Calculated properties

6H-BaFeO₃ (P6₃/mmc) was studied in PBEsol, where its formation energy equals -2.1 eV per atom.

the Ca₂NiC₂(010) surface (P-3m1) (8.9-Å-thick slab) was studied in PET-OMat-S (machine-learned potential), where its surface energy equals 0.5 J/m².

Within r2SCAN+SOC, the (110) surface of AuZn2Ga (P4/mmm) (9.8 Å film) is found to have a surface energy of 0.5 J/m².

A sheet of VSnS2Se2 (P2/m) (1 layer) was studied in MS0, where its density of states within about 0.2 eV of the Fermi level equals 0.295 states/eV per atom, its spin polarisation near the Fermi level equals 58.55 % and its largest spin moment on one atom equals 1.215 μB.

Within r2SCAN+D3(BJ), P substituting for O in RaPdO2 (Cmcm) (1 in 16) (remark: doubtful: it includes the strain energy of another functional's geometry) is found to have a substitution energy of 3.2 eV.

A neutral oxygen vacancy (1-fold site) in SiBi₃O₇ (P6₃) (44-atom supercell) was studied in r2SCAN, where its density of states within about 0.4 eV of the Fermi level equals 0.331 states/eV per atom.

Within HSE06, a neutral native phosphorus interstitial in Zr₃Pd₄P₄ (Immm) (33-atom supercell) (remark: doubtful: the cell, or its vacuum, may be too small for this result) is found to have a density of states within about 0.4 eV of the Fermi level of 0.281 states/eV per atom.

Aluminum-site beryllium (next to 1 As and 3 P) in In₂Al₃P₂As₃ (Cm) (1 out of 15) was studied in HSE06, where its calculated widest gap near the Fermi level equals 1.895 eV and its calculated gap between filled and empty levels equals 0.000 eV.

A neutral native magnesium interstitial in MgHgZnS₃ (P3m1) (48-atom host supercell, chemical potentials taken from the elemental phases) was studied in LDA (remark: doubtful: it includes the strain energy of another functional's geometry), where its formation energy equals -0.3 eV.

Within PBEsol, Al substituting for Ga (next to 9 Mn) in Mn6Ga5 (P63/mmc) (1 in 20) is found to have a density of states within about 0.4 eV of the Fermi level of 0.743 states/eV per atom, a spin polarisation near the Fermi level of 20.86 %, a net spin moment of the cell of 46.11 μB and a largest spin moment on one atom of 2.356 μB.

Within PBEsol, a neutral oxygen vacancy (site 2 of 3) in huntite-type LaFe₃B₄O₁₂ (40-atom supercell) (remark: not the ground state) is found to have a net spin moment of the cell of 28 μB and a largest spin moment on one atom of 3.811 μB.

A neutral interstitial carbon atom in Ba₃Sc₂BiO₉ (P-3m1) (30-atom supercell) was studied in optB88-vdW, where its density of states within about 0.4 eV of the Fermi level equals 0.000 states/eV per atom.

Within PBEsol, SrHfO3 (P4/mbm) (remark: doubtful) is found to have a mean distance to the nearest neighbour of 2.173 Å.

Within LDA, AgGaSO (I2₁2₁2₁) is found to have a calculated band gap of 0.0 eV.

monteponite (CdO) was studied in MS1, where its density of states within about 0.4 eV of the Fermi level equals 0.257 states/eV per atom.

Within PET-OMat-S (machine-learned potential), a neutral Pb vacancy in La2PbSnO6 (R3) (40-atom cell, from the pure elements) is found to have a formation energy of 2.5 eV.

Magnesium-site sodium in wurtzite MgSe (P6₃mc) (1 out of 18) was studied in HSE06, where its calculated widest gap near the Fermi level equals 3.233 eV, its calculated gap between filled and empty levels equals 0.000 eV, its net spin moment of the cell equals 1 μB and its largest spin moment on one atom equals 0.178 μB. When undoped MgSe (zinc blende, F-43m) is measured, the band gap is 4.05 eV (300 K).

Within vdW-DF3-opt1, a slab cut parallel to the (110) plane of Rb₃Bi (thickness of about 10 Å, with substitution of the outermost Rb by Na) is found to have a density of states within about 0.2 eV of the Fermi level of 0.581 states/eV per atom.

the MgPb₂SnSe₄(010) surface (C2/m) (8.3-Å-thick slab) was studied in HSE06, where its calculated band gap equals 1.8 eV.

Zr₂Si (I4/mcm) was studied in HSEsol, where its density of states within about 0.4 eV of the Fermi level equals 0.389 states/eV per atom.

Within r2SCAN+D3(BJ)-ATM, a neutral ruthenium vacancy in VRu₂Zn (Fm-3m) (32-atom supercell) is found to have a density of states within about 0.4 eV of the Fermi level of 0.759 states/eV per atom.

A neutral oxygen vacancy in ScTiO (P4/nmm) (24-atom supercell) was studied in r2SCAN, where its mean outward shift of the defect site's first shell of neighbours equals 0.012 Å and its largest shift of a host atom equals 0.037 Å.

Within r2SCAN, the TaRu₅Si₄(101) surface (P4/mmm) (11.4-Å-thick slab) is found to have a density of states within about 0.2 eV of the Fermi level of 0.386 states/eV per atom.

the Al₂NP(11-20) surface (R3m) (6.9-Å-thick slab) was studied in PBEsol, where its electron affinity equals 3.9 eV.

A neutral germanium-on-tin antisite defect (site 1 of 6) in Sn₃Ge₄ (Cm) (Sn-rich case, periodic cell with 42 atoms) was studied in PBEsol, where its formation energy equals -0.1 eV.

the filled β-Mn-type Mo₃Pt₂N(001) surface (5.1-Å-thick slab) was studied in PBEsol, where its work function equals 4.7 eV.

the BaVNiAs₂(100) surface (I-4m2) (4.0-Å-thick slab) was studied in MACE-MPA-0 (machine-learned potential), where its surface energy equals 0.8 J/m².

Within PBEsol, lanthanum-site hafnium in La₂Pt₃Ga₄Al (P-4m2) (1 out of 8) is found to have a density of states within about 0.4 eV of the Fermi level of 0.543 states/eV per atom.

Within r2SCAN, N substituting for C in Ti2GaC (R3m) (1 in 7) is found to have a density of states within about 0.4 eV of the Fermi level of 0.375 states/eV per atom.

Within r2SCAN+SOC, titanium-site niobium in Ti₃Ir₂In₃ (P-62m) (1 out of 9) is found to have a density of states within about 0.4 eV of the Fermi level of 0.476 states/eV per atom.

Indium-site lead in In₃Te₄ (P-43m) (1 out of 12) was studied in PBEsol, where its density of states within about 0.4 eV of the Fermi level equals 0.437 states/eV per atom.

YbIr₂ (Fd-3m) was studied in PBEsol (remark: doubtful: two programs disagree under PBEsol), where its volume equals 17 Å³ per atom. Measurements on YbIr2 (Fd-3m) find a volume of 17.37 Å³/atom (diffraction).